Calculated properties

Q: What does PBEsol give for NiCuAl2 in P4/mmm?
A: The atomic volume is 12.3 Å³ per atom.

Q: What does PBE give for fluorite-type AuIn2?
A: The calculated bandgap energy is 0.00 eV.
In experiments on it, the band gap is 0 eV (a metal, no gap).

Q: What does AM05 give for HfZrBSi in P4/mmm?
A: The atomic volume is 16.4 Å³ per atom.

Task: estimate the PET-OMAD-S (machine-learned potential) result for ZrTiO4 in I4_1/amd.
Answer: Voigt–Reuss–Hill shear modulus 54.95 GPa, isotropic Young's modulus in the Voigt–Reuss–Hill (VRH) scheme 150.6 GPa, elastic modulus C11 328.1 GPa, elastic modulus C12 106.5 GPa, elastic modulus C13 132.0 GPa and elastic modulus C33 356.4 GPa
As measured, ZrTiO4 (alloy, Pbcn) has a Young's modulus of 161 GPa (impulse excitation on ceramics of several porosities).

Task: estimate the PBEsol on HSE06 bands with spin–orbit coupling result for NaCl-type CaSe (uniaxial [001] strain of +2.25%).
Answer: electron mobility averaged over all directions at 300 K 67.11 cm2/V·s, longitudinal electron mobility (parallel to stress, 300 K) 68.16 cm2/V·s, mean electron mobility transverse to the applied stress at 300 K 66.59 cm2/V·s, hole mobility μh at 300 K (averaged over directions) 40.03 cm2/V·s, 300 K mobility of holes in the loading direction 35.63 cm2/V·s and μp (⊥ stress, avg., 300 K) 42.23 cm2/V·s

Task: estimate the SevenNet-l3i5 (machine-learned potential) result for TaWNb2 in F-43m.
Answer: atomic volume 17.7 Å³ per atom

Task: estimate the PBEsol result for chalcopyrite LiInTe2.
Answer: volumetric mass density 4.826 g/cm³, average nearest-neighbour interatomic distance 2.746 Å, unit-cell edge length a 6.419 Å, unit-cell edge length c 12.59 Å and average bond length from Li to its 4 closest atoms 2.729 Å
When it is measured, the density is 4.87 g/cm³ (tetragonal) and a = 6.398, c = 12.46 Å (chalcopyrite).

Q: What does PBEsol give for delafossite AgInO2 in R-3m (+0.5% biaxial strain in the (0001) plane)?
A: The unit-cell edge length a is 3.291 Å, the unit-cell edge length c is 18.78 Å, the volumetric mass density is 7.204 g/cm³, the average nearest-neighbour interatomic distance is 2.093 Å, the shortest In–neighbor distance in the first coordination shell is 2.178 Å and the distance from indium to the furthest atom in its first coordination sphere is 2.178 Å.
As measured, unstrained AgInO2 (R-3m) has a = 3.277, c = 18.878 Å (diffraction).